Calculated properties

Lu3MoO6 (space group R-3), on the lattice of Y3MoO6 by PBEsol+DMFT -> largest lasting moment of a d shell in the paramagnet 2.788 μB, largest instantaneous moment of a d shell 2.950 μB
SnPtO4 (space group Cmmm) by r²SCAN -> volume 11.6 Å³ per atom
ZrTiWSi6 (space group P2) by MS-PBEl (remark: doubtful: it includes the strain energy of another functional's geometry) -> formation energy -0.39 eV per atom
ZnAsSe2S (space group P-1) by HSE06+D3(BJ) -> calculated smallest direct gap 2.134 eV, hole mass (harmonic mean over directions) 0.700 m_e, shear modulus (Hill average) 21.76 GPa, Young's modulus (Hill average) 54.72 GPa, Poisson's ratio (Hill average) 0.257
Ba2CuNiO4 (space group C2/m), -3% biaxial strain in the (001) plane by SCAN0 -> net magnetic moment 0.12 μB per atom
TlGaSSe (space group C2/m), -3% uniaxial strain along [100] by SCAN+rVV10 -> energy relative to the unstrained cell 2.546 meV/atom, uniaxial stress, positive in tension -1.098 GPa
W4Nb (space group P-1) by r²SCAN -> density of states within about 0.4 eV of the Fermi level 0.389 states/eV per atom, highest zone-centre vibration of the computed cell 278.2 cm⁻¹
ZnTe (space group P6422), +2.25% shear strain between [0001] and [1-100] by HSE (remark: without LO-TO splitting) -> highest zone-center phonon frequency 195 cm⁻¹ [observed: unstrained ZnTe (F-43m): highest zone-centre phonon = 176.8 cm⁻¹ (inelastic neutron scattering at room temperature)]
BaCdGaGe2 (space group I-4m2) by r²SCAN -> density of states within about 0.2 eV of the Fermi level 0.282 states/eV per atom, Drude plasma energy (mean over directions) 3.884 eV, Drude plasma energy (in the basal plane) 4.492 eV, Drude plasma energy (along c) 2.213 eV, resistivity times mean free path, ρλ (mean over directions) 25.44 10⁻¹⁶ Ω m², resistivity times mean free path, ρλ (in the basal plane) 19.50 10⁻¹⁶ Ω m²
SO3 (space group P21/c), +2.25% biaxial strain in the (001) plane, other dimensions held by HSE06+D3(BJ) (remark: without LO-TO splitting) -> highest zone-center phonon frequency 1561 cm⁻¹
CuAgZnTiS4 (space group I-4) by PET-OMAD-S (machine-learned potential) -> elastic constant C44 26.21 GPa, Poisson's ratio (Hill average) 0.381, longitudinal speed of sound in a polycrystal 4.885 km/s, transverse speed of sound in a polycrystal 2.141 km/s, elastic Debye temperature 266.9 K
hexagonal CrSi2 by DFT-LDA -> volume 11.4 Å³ per atom [observed: volume = 12.02 Å³/atom (diffraction)]